First-principles data

Formula & Symmetry & System & Theory & Remark & Result & measured \\
\hline
cubic Fe & Fm-3m & - & r2SCAN meta-GGA & doubtful & C44 270.2 GPa; νH 0.255; polycrystalline P-wave velocity 7.758 km/s; shear sound speed (polycrystalline) 4.452 km/s; elastic Debye temperature θD 684.9 K & Fe (Im-3m): longitudinal speed of sound = 5.85 km/s (plate (bulk) velocity), transverse speed of sound = 3.23 km/s (293 K, isotropic solid); Fe (bcc, Im-3m): Poisson's ratio = 0.3; Fe (phase not stated): Debye temperature = 477 K (from elastic constants, 0 K limit) \\
MnCoNi6 & P4/mmm & - & PET-OMat-S (machine-learned potential) & - & C44 129.7 GPa & - \\
hexagonal ordered Sn0.5Ge0.5 & P63mc & - & DFT (PBE) & - & C44 23.95 GPa & - \\
NdFeAgSi3 & P-6m2 & - & PET-OMat-S (machine-learned potential) & - & C44 43.62 GPa; νH 0.356; polycrystalline P-wave velocity 4.592 km/s; shear sound speed (polycrystalline) 2.174 km/s; elastic Debye temperature θD 285.6 K & - \\
tetragonal Cs2ScAgCl6 & P4/mmm & - & PET-OMat-S (machine-learned potential) & - & C44 9.43 GPa & - \\
hexagonal K4PCl & P-6m2 & - & PET-MAD-S 1.6 (machine-learned potential) & - & C44 8.71 GPa; νH 0.307; polycrystalline P-wave velocity 3.545 km/s; shear sound speed (polycrystalline) 1.871 km/s; elastic Debye temperature θD 197.7 K & - \\
MgCd2S2Se & P3m1 & - & SevenNet-l3i5 (machine-learned potential) & - & C44 13.87 GPa; νH 0.352; polycrystalline P-wave velocity 4.124 km/s; shear sound speed (polycrystalline) 1.971 km/s; elastic Debye temperature θD 221.7 K & - \\
tetragonal Rb2Ca2AsSb & P4mm & - & MACE-MPA-0 (machine-learned potential) & - & C44 7.53 GPa; νH 0.288; polycrystalline P-wave velocity 3.336 km/s; shear sound speed (polycrystalline) 1.819 km/s; elastic Debye temperature θD 180.6 K & - \\
tetragonal ordered HgS0.5Te0.5 & P-4m2 & - & DFT (PBEsol) & doubtful & C44 14.33 GPa; νH 0.388; polycrystalline P-wave velocity 2.896 km/s; shear sound speed (polycrystalline) 1.238 km/s; elastic Debye temperature θD 134.2 K & - \\
tetragonal MnNi3Al2 & P4/mmm & - & PET-OMat-S (machine-learned potential) & - & C44 109.2 GPa; νH 0.348 & - \\
tetragonal HgTlAlTe4 & I-4 & - & PET-OMAD-S (machine-learned potential) & - & C44 17.45 GPa & - \\
In2AlSb3 & I-4m2 & - & DFT (PBE) & doubtful & C44 27.32 GPa; νH 0.277; empirical-model Hv 3.151 GPa; polycrystalline P-wave velocity 3.692 km/s; shear sound speed (polycrystalline) 2.050 km/s; elastic Debye temperature θD 208.5 K & - \\
trigonal InGaAlP3 & P3m1 & - & PET-MAD-S 1.6 (machine-learned potential) & - & C44 34.92 GPa; νH 0.270; empirical-model Hv 6.041 GPa; polycrystalline P-wave velocity 5.771 km/s; shear sound speed (polycrystalline) 3.241 km/s; elastic Debye temperature θD 382.5 K & - \\
Al2PN & P-4m2 & - & PET-OMAD-S (machine-learned potential) & - & C44 79.90 GPa & - \\
trigonal HfV2TaN4 & P3m1 & - & PET-OMAD-S (machine-learned potential) & - & C44 131.7 GPa; νH 0.275; polycrystalline P-wave velocity 6.709 km/s; shear sound speed (polycrystalline) 3.738 km/s; elastic Debye temperature θD 582.3 K & - \\
trigonal InAl2As2Bi & P3m1 & - & PET-OMAD-S (machine-learned potential) & - & C44 19.09 GPa; νH 0.332; polycrystalline P-wave velocity 3.799 km/s; shear sound speed (polycrystalline) 1.903 km/s; elastic Debye temperature θD 211.8 K & - \\
tetragonal In2NAs & P-4m2 & - & DFT (PBEsol) & - & C44 36.56 GPa; νH 0.340; empirical-model Hv 4.540 GPa; polycrystalline P-wave velocity 4.436 km/s; shear sound speed (polycrystalline) 2.183 km/s; elastic Debye temperature θD 264.7 K & - \\
trigonal NbW2CN2 & P3m1 & - & PET-OMat-S (machine-learned potential) & - & C44 163.8 GPa; νH 0.258; polycrystalline P-wave velocity 6.830 km/s; shear sound speed (polycrystalline) 3.904 km/s; elastic Debye temperature θD 585.4 K & - \\
Mg3S2Te & P3m1 & - & SevenNet-0 (machine-learned potential) & - & C44 14.40 GPa; νH 0.328; polycrystalline P-wave velocity 4.848 km/s; shear sound speed (polycrystalline) 2.452 km/s; elastic Debye temperature θD 274.4 K & - \\
trigonal ScInGa2O6 & P-3m1 & - & SevenNet-l3i5 (machine-learned potential) & - & C44 93.06 GPa; νH 0.310; polycrystalline P-wave velocity 6.931 km/s; shear sound speed (polycrystalline) 3.635 km/s; elastic Debye temperature θD 534.0 K & - \\
tetragonal SrFe2SnO6 & P4/mmm & - & MACE-MPA-0 (machine-learned potential) & - & C44 73.07 GPa & - \\
tetragonal ordered Ga0.5Al0.5Bi & P-4m2 & - & DFT (PBEsol) & doubtful & C44 24.36 GPa; νH 0.305; polycrystalline P-wave velocity 3.194 km/s; shear sound speed (polycrystalline) 1.692 km/s; elastic Debye temperature θD 177.6 K & - \\
cubic Pd & Fm-3m & - & DFT (PBEsol) & - & C44 76.99 GPa; νH 0.381; polycrystalline P-wave velocity 4.761 km/s; shear sound speed (polycrystalline) 2.085 km/s; elastic Debye temperature θD 287.2 K & C44 = 70.77 GPa (single crystal, 220 K), Poisson's ratio = 0.39 (296 K, annealed), longitudinal speed of sound = 4540 m/s (fcc, 293 K), transverse speed of sound = 1900 m/s (fcc), Debye temperature = 267 K \\
hexagonal Fe6AgNi & P-6m2 & - & EAM (force field) & - & C44 30.56 GPa; νH 0.353; polycrystalline P-wave velocity 4.430 km/s; shear sound speed (polycrystalline) 2.112 km/s; elastic Debye temperature θD 303.1 K & - \\
rhombohedral AgCoAl & R3m & - & EAM (force field) & doubtful: it relaxed to a cell whose proportions differ from the given one's by over 8% & C44 35.34 GPa; νH 0.351; polycrystalline P-wave velocity 5.022 km/s; shear sound speed (polycrystalline) 2.406 km/s; elastic Debye temperature θD 327.5 K & - \\
tetragonal PtSe & P42/mmc & - & DFT (PBEsol) & - & C44 17.63 GPa; νH 0.409; polycrystalline P-wave velocity 3.758 km/s; shear sound speed (polycrystalline) 1.472 km/s; elastic Debye temperature θD 179.2 K; mean carrier speed at the Fermi energy 2.034 10⁵ m/s & - \\
RbYCdN2 & P-4m2 & - & PET-MAD-S 1.6 (machine-learned potential) & - & C44 6.37 GPa; νH 0.284 & - \\
wurtzite BP & - & - & MACE-MPA-0 (machine-learned potential) & - & C44 81.37 GPa; νH 0.217; empirical-model Hv 15.35 GPa; polycrystalline P-wave velocity 9.773 km/s; shear sound speed (polycrystalline) 5.877 km/s; elastic Debye temperature θD 850.4 K & BP (F-43m): Poisson's ratio = 0.19, Vickers hardness = 28 GPa (polycrystal, load 10 N, Vickers microhardness), Debye temperature = 985 K \\
hexagonal Sn3P4 & P63/m & - & DFT (PBE) & - & C44 13.35 GPa & - \\
rock-salt LaS & Fm-3m & - & optB88-vdW & - & C44 17.85 GPa; νH 0.312; polycrystalline P-wave velocity 4.919 km/s; shear sound speed (polycrystalline) 2.572 km/s; elastic Debye temperature θD 290.6 K & Debye temperature = 276 K (calorimetric, low-temperature specific heat) \\
tetragonal Ga3AsSb2 & I-4m2 & lattice fixed to that of In3AsSb2 & DFT-LDA & doubtful & C44 26.17 GPa; νH 0.063; polycrystalline P-wave velocity 3.326 km/s; shear sound speed (polycrystalline) 2.272 km/s; elastic Debye temperature θD 233.2 K & - \\
cubic LiMgAuSn & F-43m & - & DFT (PBE) & - & C44 42.93 GPa; νH 0.380 & - \\